At the LDA level, TaMo$_{4}$ (I4/m, no. 87) shows a lattice constant a of 7.027 Å and a length of lattice vector c of 3.140 Å.
At the r2SCAN level, Si substituting for N (site 4 of 4) in AlBN2 (R3m) (1 in 16) shows a calculated energy separation between the highest filled and lowest empty states of 0.000 eV.
According to HSE03, the (0 1 0) facet of gamma-AlH$_{3}$ (11.0 Å thick) has an electron affinity (EA) of 3.11 eV.
At the PET-OMat-S (machine-learned potential) level, a 2D sheet of YScNb$_{2}$Se$_{12}$ shows a ΔE$_{mix}$ vs. isostructural 2D YNbSe$_{6}$ and 2D ScNbSe$_{6}$ of 1.132 meV/atom.
At the PBEsol level, the (1 1 1) facet of L12 AlFe$_{3}$ (Pm-3m, no. 221) (4.2 Å thick) shows a near-Fermi-level density of states (DOS, window half-width ≈ 0.2 eV) of 1.150 states/eV per atom, a spin polarisation near the Fermi level of -55.32 % and a highest spin moment of any atom of 2.386 μ_B.
According to PBEsol, the (11-20) surface of hexagonal diamond Si (P63/mmc) (9.6 Å film, hydrogen-capped) has an electron affinity (EA) of 3.51 eV.
According to PBE, the (1 0 1) facet of CoNiSi$_{4}$ (P4/mmm, no. 123) (12.4 Å thick) has a near-Fermi-level density of states (DOS, window half-width ≈ 0.2 eV) of 0.274 states/eV per atom.
According to PET-MAD-S 1.6 (machine-learned potential), the (1 0 0) facet of OsS$_{2}$ (Pnnm, no. 58) (13.5 Å thick) has a surface energy per unit area of 2.07 J m⁻².
At the PBEsol level, the Va$_{Ga}^{×}$ defect (site 3 of 4) in Ga$_{4}$Al$_{3}$As$_{7}$ (Cm, no. 8) (supercell of 42 atoms) shows a highest spin moment of any atom of 0.098 μ_B.
At the HSE06@PBE level, the (11-20) surface of CaHfO2F2 (R3m) (7.4 Å film) shows a calculated VBM–CBM gap of 5.71 eV.
According to PBE, the (10-10) facet of TaSiC$_{2}$ (P6$_{3}$mc, no. 186) (5.6 Å thick) has a vacuum work function of 4.20 eV.
According to PBE, the (11-20) facet of Mg$_{3}$ZnO$_{4}$ (R-3m, no. 166) (6.0 Å thick) has a mean NN distance of 2.009 Å, a slab thickness d between the centres of the outermost atoms of 4.506 Å and a minimum distance between any two atoms of 1.982 Å.
According to revPBE+D3(BJ), Al substituting for Sn in SnSi3C4 (P-43m) (1 in 8) (remark: doubtful) has a net spin magnetisation per cell of 0.991 μ_B.
According to LDA, the (1 1 0) facet of cristobalite-like GeSe$_{2}$ (I-42d, no. 122) (10.2 Å thick) has an electron affinity (EA) of 4.89 eV.
At the PBE level, the N$_{O}$ defect (next to 2 Ti) in orthorhombic BaTiO$_{3}$ (sublattice concentration 1/18) shows a lattice constant a of 3.989 Å, a lattice parameter b of 5.845 Å, a length of lattice vector c of 5.879 Å, an average nearest-neighbor distance at the 2-coordinate dopant site of 2.033 Å and a change in cell volume per atom of 1.343 %.
At the PBEsol level, a neutral Ni-on-Te antisite (next to 3 Ni) in PtNiTe2 (R3m) (28-atom cell) shows a near-Fermi-level density of states (DOS, window half-width ≈ 0.4 eV) of 0.582 states/eV per atom.
At the MACE-MPA-0 (machine-learned potential) level, Si$_{3}$Ge$_{2}$Sn (P3m1, no. 156) shows a bulk modulus B$_{0}$ of 69 GPa.
At the PBEsol level, the (11-20) facet of rhombohedral LaAlO$_{3}$ (5.4 Å thick) shows a mean NN distance of 1.941 Å, a slab thickness d between the centres of the outermost atoms of 4.611 Å and a minimum distance between any two atoms of 1.811 Å.
According to RPBE, K$_{2}$PtS$_{2}$ (Immm, no. 71) has a calculated minimum direct band gap of 2.013 eV.
At the PBE level, Cr3Si-type Nb$_{3}$Sb shows a polycrystalline Poisson's ratio ν (Hill average) of 0.293, an aggregate compressional wave velocity V$_{P}$ of 5.612 km s⁻¹, a polycrystalline shear wave velocity of 3.034 km s⁻¹ and a Debye temperature (elastic) of 380.8 K. When it is measured, the Debye temperature is 345 K (by calorimetry).
At the GFN1-xTB (tight binding) level, a neutral Ge vacancy in diamond-cubic Ge (Fd-3m) (32-atom cell) shows a near-Fermi-level density of states (DOS, window half-width ≈ 0.4 eV) of 0.295 states/eV per atom.
At the PBE+D3(BJ) level, a sheet of VSe2 (P-3m1) (2 layers) shows a magnetic moment of 0.14 μB per atom.
According to MEAM (force field), the (10-10) facet of α-Co (13.0 Å thick) has a surface energy per unit area of 2.12 J m⁻². When Co (β (HCP), P63/mmc) is measured, the mean surface energy is 2.1 J/m².
At the GLLB-SC level, the (110) surface of Ca4ZnO5 (I4/m) (21.1 Å film) shows a calculated VBM–CBM gap of 5.44 eV.